DFT results

Sr3SiO (Imma, orthorhombic), -0.5% biaxial strain in the (100) plane by PET-OMat-S+D3(BJ) (machine-learned potential) -> atomic volume 24.9 A^3/atom [measured: unstrained Sr3SiO (Pnma): volume = 25.54 Å³/atom (diffraction)]
EuRuAs (P4/nmm, tetragonal) by rVV10 -> lowest zone-centre optic mode frequency (negative when imaginary) 88.52 1/cm
Ga2S2Te (I41md, tetragonal), +1% uniaxial strain along [100], other dimensions held by HSE06 hybrid DFT -> computed energy band gap 3.08 eV
GaInPAs (Pmm2, orthorhombic) by WC -> atomic volume 24.0 A^3/atom
SrCuCrS3 (Cmcm, orthorhombic), spins parallel by PBEsol+U -> net magnetic moment μ 0.50 μB/atom
C5H5BrClN (Pca21, orthorhombic), at 1 GPa by r2SCAN meta-GGA -> computed energy band gap 3.08 eV
Y3PdNiCuSi3 (P-6, hexagonal) by DFT (PBEsol) (remark: without LO-TO splitting) -> maximum zone-center phonon frequency (no LO-TO splitting) 292 1/cm
MgC2 (P42/mnm, tetragonal), +1.6% biaxial strain in the (001) plane, other dimensions held by DD-RSH-CAM -> computed energy band gap 4.87 eV
In7GaP2As6 (Pmm2) by r2SCAN meta-GGA -> computed minimum direct band gap 0.305 eV
orthorhombic perovskite KNbO3 by HSE06 hybrid DFT -> computed energy band gap 3.58 eV
Pd3TeSSe4 (P3m1, trigonal), +0.5% biaxial strain in the (0001) plane by r2SCAN-L -> computed energy band gap 0.00 eV
Ga4Al3P2As5 (Imm2, orthorhombic) by TASK -> hole effective mass m_h* harmonically averaged over directions 0.249 m0
Ba2Zr2O5 (P4/mmm, tetragonal) by DFT (PBEsol) -> E_f -3.09 eV/atom
WMo2S6, isolated sheet, +3% biaxial strain in its plane by DFT (PBEsol) -> ionization potential 5.76 eV
InMnVBr6 (P312, trigonal) by DFT (PBEsol) -> atomic volume 29.1 A^3/atom
LuScO3 (R3c, rhombohedral) by TASK -> CBM effective mass 1.99 m0